Calculated properties

With r2SCAN+rVV10, we obtain for Co(OH)F (space group Pmn21) a V/N of 8.8 Å³ per atom.
Calculations on CsLiCd2S3 (space group Pmm2) with HSE yield a V/N of 26.3 Å³ per atom.
Calculations on BaRuPF (space group P4/nmm) with GGA-PBE yield a V/N of 19.8 Å³ per atom.
Calculations on the molybdenum osmium silicide MoOsSi (space group Pnma) (spin polarisation off) with r²SCAN yield a V/N of 14.2 Å³ per atom.
Calculations on the zirconium tungsten carbide ZrW₃C₄ (space group P6₃/mmc) with GGA-PBE yield a V/N of 11.0 Å³ per atom.
With r2SCAN+rVV10, we obtain for Tl2Bi2CuO5 (space group P4) a V/N of 21.3 Å³ per atom.
Calculations on the rubidium nickel aluminum oxide RbNi₃AlO₈ (space group R3̄m) with r2SCAN+rVV10 yield a V/N of 13.8 Å³ per atom.
With r²SCAN, we obtain for the lithium vanadium hydride LiV₂H₆ (space group I4/mmm) a V/N of 6.8 Å³ per atom.
Calculations on the sodium nickel titanium oxide Na₂NiTiO₄ (space group P2/m) with r2SCAN+U yield a V/N of 10.5 Å³ per atom.
Calculations on FeSbF₈ (space group Cmme) with GGA-PBE yield a V/N of 18.2 Å³ per atom.
With GGA-PBE, we obtain for SmBO3 (space group P-1) a V/N of 12.2 Å³ per atom. In experiments on SmBO3 (P1), the volume is 11.80 Å³/atom (diffraction).
With r²SCAN, we obtain for Cs₂NaFe(CN)₆ (space group P2₁/c) a V/N of 19.6 Å³ per atom. When it is measured, the volume is 19.83 Å³/atom (diffraction).
With r²SCAN, we obtain for the iron cobalt rhodium silicide FeCoRhSi (space group F4̄3m) a V/N of 12.2 Å³ per atom.
Calculations on KTi3Cl6 (space group C2/m) with r2SCAN+rVV10 yield a V/N of 23.3 Å³ per atom.
With r2SCAN+rVV10, we obtain for Y₂O₂Te (space group I4/mmm) a V/N of 18.9 Å³ per atom.
Calculations on the strontium niobium oxide SrNb₂O₆ (space group Pmm2) with r²SCAN yield a V/N of 13.9 Å³ per atom. Experimentally, SrNb2O6 (P21/c) has a volume of 13.18 Å³/atom (diffraction).
With r²SCAN, we obtain for the lanthanum ruthenium osmium germanide La₂RuOsGe₂ (space group P4̄m2) a V/N of 22.3 Å³ per atom.
Calculations on RbBrCl (space group I4/mmm) with r2SCAN+rVV10 yield a V/N of 35.3 Å³ per atom.
Calculations on CsAs₄O₆F (space group P1) with rev-vdW-DF2 yield a V/N of 18.7 Å³ per atom.
Calculations on TmMg₄Ir₅ intermetallic (space group P4/m) with r²SCAN yield a V/N of 15.6 Å³ per atom.
With r²SCAN, we obtain for the iron cobalt boride Fe₅CoB₂ (space group I4/mcm) a V/N of 10.1 Å³ per atom.
With r²SCAN, we obtain for Ba₅IrGeBi (space group Fmmm) a V/N of 38.0 Å³ per atom.
With r²SCAN, we obtain for the tantalum platinum phosphide Ta₄PtP (space group P4/mcc) a V/N of 16.5 Å³ per atom.
With r2SCAN+U, we obtain for CrWO₃F₃ (space group P1) a V/N of 13.0 Å³ per atom.
With r²SCAN, we obtain for the ruthenium tungsten silicide Ru₂WSi (space group Fm3̄m) (spin polarisation off) a V/N of 13.8 Å³ per atom.
With r²SCAN, we obtain for the lithium strontium fluoride LiSr₂F₄ (space group P3̄m1) a V/N of 17.1 Å³ per atom.
Calculations on KFeSe2 (space group I-42d) with r2SCAN+rVV10 yield a V/N of 27.9 Å³ per atom.
Calculations on the niobium rhenium oxide NbReO₆ (space group P1) with r2SCAN+U yield a V/N of 13.8 Å³ per atom.
With r²SCAN, we obtain for NaNbO2 (space group P-6m2) a V/N of 10.9 Å³ per atom. When NaNbO2 (P63/mmc) is measured, the volume is 11.01 Å³/atom (diffraction).
With r²SCAN, we obtain for the sodium barium antimonide NaBaSb (space group P4/nmm) a V/N of 35.6 Å³ per atom.
With GGA-PBEsol, we obtain for La13Sm3Mg4Cu4 (space group R3m) a V/N of 29.2 Å³ per atom.
Calculations on beta-CuI (space group P3̄m1) with r2SCAN+rVV10 yield a V/N of 26.2 Å³ per atom. Experimentally, CuI (F-43m) has a volume of 27.74 Å³/atom (diffraction).